Task: estimate the r²SCAN result for Cs2 Ge2 S2 Se2 Sr1 in C2/m, No. 12.
Answer: formation enthalpy -1.19 eV per atom

Q: What does WC give for YIn2AlN4 in Cmmm?
A: The electron effective mass is 0.12 m₀.

Q: What does r²SCAN+D3(BJ) give for Ba2 Br3 I1 in P-4m2, No. 115 (remark: doubtful)?
A: The electron effective mass is 0.76 m₀.

Task: estimate the r²SCAN result for F1 H1 La2 S2 in P-6m2, No. 187.
Answer: electron effective mass 0.48 m₀

Q: What does r²SCAN give for Eu1 In1 Zn3 in I4mm, No. 107 (remark: without LO-TO splitting)?
A: The highest Γ-point phonon frequency is 182 cm-1.

Q: What does GGA-PBEsol give for RuRh4Al5 in P4/mmm?
A: The frequency of the lowest Γ-point optical mode (negative values denote imaginary frequencies) is 80.70 cm-1.

Q: What does GGA-PBEsol give for Ba2 Bi2 O7 in Imma, No. 74?
A: The atomic volume is 16.3 Å³ per atom.

Task: estimate the r²SCAN result for TaVPd10 in C2/m.
Answer: calculated VBM–CBM gap 0.00 eV

Q: What does HSE give for Ca1 S1 Se1 Sn1 in Pmm2, No. 25?
A: The formation enthalpy is -1.29 eV per atom.

Task: estimate the LDA (VWN) result for Zr2VC2N in P-3m1.
Answer: density of electronic states g(E) within roughly 0.2 eV on either side of the Fermi level 0.240 states/eV per atom

Q: What does GGA-PBEsol give for La1 N1 Pt1 Si1 in P4/nmm, No. 129?
A: The B_0 is 159 GPa.

Task: estimate the HSEsol+SOC result for Ag1 Cu1 O2 in Pmmm, No. 47 (remark: doubtful: the run may have ended in a false, metastable or unconverged electronic or spin state).
Answer: density of electronic states g(E) within roughly 0.2 eV on either side of the Fermi level 0.345 states/eV per atom and average electron speed at the Fermi level 3.236 10⁵ m/s

Task: estimate the GGA-PBEsol result for Ca2 Cu1 I1 O2 in R-3m, No. 166.
Answer: Debye temperature (elastic) 301.9 K

Task: estimate the M08-HX result for As1 H1 Hg1 Sr1 in P3m1, No. 156.
Answer: calculated VBM–CBM gap 3.16 eV

Q: What does PET-OMat-S (machine-learned potential) give for Sr4TeSI2 in P2/m?
A: The shear modulus (VRH average) is 14.65 GPa, the E_VRH is 36.84 GPa, the Poisson's ratio (Voigt–Reuss–Hill average) is 0.258, the polycrystalline P-wave velocity is 3.164 km/s, the v_t (polycrystal) is 1.808 km/s and the Debye temperature (elastic) is 182.2 K.

Q: What does r²SCAN give for Br1 Cd3 I2 P1 in Pm, No. 6 (uniaxially strained by +1.5% along [010], zero transverse strain) (remark: without LO-TO splitting)?
A: The highest Γ-point phonon frequency is 337 cm-1.

Task: estimate the SG4 result for Ti in P6/mmm, No. 191 (-1.2% [1-100] uniaxial strain) (remark: without LO-TO splitting).
Answer: highest Γ-point phonon frequency 226 cm-1

Q: What does PET-OMAD-S (machine-learned potential) give for Na2Ag2Al in Immm?
A: The atomic volume is 22.5 Å³ per atom.

Q: What does r²SCAN give for pyrochlore Sc2Si2O7 (-3% biaxial strain parallel to (111))?
A: The atomic volume is 8.8 Å³ per atom.
Experiment gives unstrained Sc2Si2O7 (C2/m) a volume of 11.47 Å³/atom (diffraction).

Task: estimate the HISS result for V2Ru3 in I4/mmm.
Answer: calculated VBM–CBM gap 0.00 eV

Task: estimate the HSE06+D3 result for Ag1 Ca1 Cl1 S1 in R-3m, No. 166.
Answer: calculated VBM–CBM gap 2.95 eV

Q: What does r²SCAN+SOC give for Se1 Te2 Ti3 in R32, No. 155?
A: The formation enthalpy is -0.85 eV per atom.

Q: What does optB86b-vdW give for Au2 Cd1 Nb1 in P4/mmm, No. 123?
A: The density of electronic states g(E) within roughly 0.2 eV on either side of the Fermi level is 0.625 states/eV per atom and the average electron speed at the Fermi level is 5.926 10⁵ m/s.

Task: estimate the rVV10 result for Pb1 S2 Sn1 in Pmc2_1, No. 26.
Answer: atomic volume 26.5 Å³ per atom

Q: What does HSE give for Ti4Pt4In2BiSb in I-4?
A: The density is 10.65 g cm⁻³, the ⟨d_NN⟩ is 2.653 Å, the a is 6.197 Å, the lattice parameter c is 12.44 Å, the average distance between Sb and its 4 nearest neighbours is 2.645 Å and the average distance between Bi and its 4 nearest neighbours is 2.715 Å.

Task: estimate the HSE result for As3 Mo1 Ta1 W1 in R3, No. 146.
Answer: density of electronic states g(E) within roughly 0.2 eV on either side of the Fermi level 0.470 states/eV per atom

Q: What does rev-vdW-DF2 give for As1 Ca1 P1 in P2_1/m, No. 11?
A: The atomic volume is 21.9 Å³ per atom.

Q: What does r²SCAN give for Ca1 Cu1 Pd1 Zn1 in R3m, No. 160?
A: The atomic volume is 19.5 Å³ per atom.

Q: What does GGA-PBEsol give for Cu1 Rh1 Sc1 Si2 in I-4m2, No. 119 (remark: without LO-TO splitting)?
A: The highest Γ-point phonon frequency is 499 cm-1.

Task: estimate the MACE-MPA-0 (machine-learned potential) result for Ge2 S2 Se1 in Cc, No. 9.
Answer: formation enthalpy -0.22 eV per atom

Task: estimate the r²SCAN+SOC result for Al4 Cu1 Pd2 in Cmmm, No. 65.
Answer: atomic volume 15.0 Å³ per atom

Task: estimate the GGA-PBEsol result for Au3 Ca6 Pd2 Sb1 in Immm, No. 71.
Answer: polycrystalline P-wave velocity 3.523 km/s, v_t (polycrystal) 1.835 km/s and Debye temperature (elastic) 215.2 K